compound	space group	case	method	remark	result	expt.
B3NP2	Imm2, #44	(100) face, film 7.5 angstroms in thickness	vdW-DF-cx	-	electron affinity χ 4.76 eV	-
Ga3AlPAs3	R3m	(11-20) surface, 7.9 Å film	LDA	-	ionization energy 5.22 eV	-
Ru3RhCo2Al6	P2/m, #10	(100) face, film 18.6 angstroms in thickness	PBE	doubtful: it includes the strain energy of another functional's geometry	surface energy σ 2.39 J/m2	-
CsCl-type RbCl	-	(110) face, film 16.5 angstroms in thickness	PBEsol	-	electron affinity χ 1.14 eV	RbCl (Fm-3m): electron affinity = 0.5 eV (film, photoelectric yield with synchrotron radiation)